Computed values

[HISS] Rh2SrSiGe in Cm: V/N = 18.2 A^3/atom
[PBEsol+DMFT] ZnAl2Fe9 in P-3m1: maximum long-time d-shell magnetic moment in the paramagnetic phase = 1.624 μB, largest equal-time local magnetic moment of any d shell = 2.238 μB, ratio of the quasiparticle effective mass to the band mass = 4.031
[DFT (r2SCAN)] AlRu5Mo4 in P4/mmm, +1.5% shear strain between [100] and [001]: average DOS within approximately ±0.2 eV of the Fermi level = 0.922 states/eV per atom, ΔE vs. the undeformed cell = 1.503 meV per atom, tangential stress = 2.249 GPa
[PBE0] wurtzite-derived Zn2PN3: calculated electronic band gap = 4.92 eV; vs lab value: band gap 3.7 eV (powder, diffuse reflectance)
[EAM (force field)] Pd3Co3Fe in Imm2, at 8 GPa: V/N = 12.4 A^3/atom
[PET-OMat-S (machine-learned potential)] Mg2Ge3 in C2/m (remark: doubtful: it relaxed to a cell whose proportions differ from the given one's by over 8%): E_form = 0.01 eV/atom
[DFT (PBEsol)] Al5NbTi6 in Cmmm: V/N = 16.0 A^3/atom
[rev-vdW-DF2] orthorhombic SiS2 in Ibam, -1.5% biaxial strain in the (010) plane: calculated electronic band gap = 2.53 eV
[hybrid DFT (HSE06)] Mn2SeTe in Cm: net magnetization = 0.00 μB/atom
[SevenNet-0 (machine-learned potential)] InSeO3F in P-1 (remark: without LO-TO splitting): highest phonon wavenumber at q = 0 (without LO–TO splitting) = 790 1/cm
[DFT (PBEsol)] CdPd2Sc in Fm-3m: bulk modulus B = 132 GPa
[DFT (LDA)] MgCN2 in I-42d: calculated smallest direct gap = 4.227 eV
[DFT (PBEsol)] Cu2Ge3 in P63/mmc: theoretical density = 7.152 g cm⁻³, average nearest-neighbour interatomic distance = 2.479 angstrom, lattice parameter a = 3.968 angstrom, length of lattice vector c = 11.75 angstrom, average of the 8 shortest interatomic distances from the Cu site = 2.517 angstrom
[PET-OMat-S (machine-learned potential)] PtCd2Sr in Cmcm: lowest Γ-point phonon frequency excluding acoustic modes (imaginary reported as negative) = 49.88 1/cm
[G0W0+BSE] HfAl2F8 in C2/m, -2% biaxial strain in the (010) plane: ground-state direct-exciton binding energy = 1.510 eV, lowest bright exciton energy = 5.139 eV, n at 589 nm including e–h interaction = 1.567
[HISS] MnPt2Co3 in C2/m: net magnetization = 1.83 μB/atom
[DFT (r2SCAN)] YbCl2 in Pnnm (remark: 4f levels left out): calculated smallest direct gap = 6.321 eV
[EAM (force field)] Co3Ni in Pmmn (remark: without LO-TO splitting): highest phonon wavenumber at q = 0 (without LO–TO splitting) = 318 1/cm
[DFT (LDA)] PbAu5Ge in P4/mmm: bulk modulus B = 130 GPa
[DFT (r2SCAN)] Cd3SnSSe3 in I4mm: theoretical density = 6.438 g cm⁻³, average nearest-neighbour interatomic distance = 2.787 angstrom, lattice parameter a = 5.746 angstrom, length of lattice vector c = 11.32 angstrom, average of the 6 shortest interatomic distances from the Cd site = 2.852 angstrom
[TPSSh] 2H-NiBaO3 in P63/mmc, +2% biaxial strain in the (11-20) plane, other dimensions held: calculated smallest direct gap = 2.654 eV
[rev-vdW-DF2] Ni5Fe2Nb in I4/mmm, on the lattice of CrFe2Ni5: net magnetization = 0.74 μB/atom
[DFT (PBEsol)] HgCdSn2Te4 in P2/m: V/N = 29.2 A^3/atom
[HSE06+D3(BJ)] UNI in P4/nmm: V/N = 22.8 A^3/atom; vs lab value: volume 24.43 Å³/atom (diffraction)
[PET-OMat-S (machine-learned potential)] YC2 in C2/c: E_form = -0.30 eV/atom; vs lab value: YC2 (I4/mmm): formation enthalpy -90.9 kJ/mol (give or take 0.059, at 298 K, by Knudsen effusion mass spectrometry)
[rev-vdW-DF2] NbScO4 in P-4m2, on the lattice of YNbO4: calculated smallest direct gap = 1.970 eV; vs lab value: unstrained NbScO4 (monoclinic wolframite-type, P2/c): band gap 4.8 eV (powder, UV-vis diffuse reflectance)
[DFT (r2SCAN)] V2NiCoSb4 in P312: theoretical density = 7.540 g cm⁻³, average nearest-neighbour interatomic distance = 2.647 angstrom, lattice parameter a = 6.870 angstrom, length of lattice vector c = 11.42 angstrom
[SevenNet-l3i5 (machine-learned potential)] Sc6AsP2Sb3 in C2/m, -0.5% biaxial strain in the (010) plane: V/N = 22.2 A^3/atom
[r2SCAN+D4] Bi4O3Te3 in R3m: hole effective mass (harmonic mean over directions) = 0.253 m_e
[hybrid DFT (HSE06)] RbTe3 in C2/m (remark: doubtful: it includes the strain energy of another functional's geometry): E_form = -0.46 eV/atom
[r2SCAN+D3(BJ)] C6H11NO2 in Pna21, at 6 GPa: electron band mass = 1.85 m_e
[DFT (PBEsol)] Cu3AgPd in C2/c (remark: without LO-TO splitting): highest phonon wavenumber at q = 0 (without LO–TO splitting) = 244 1/cm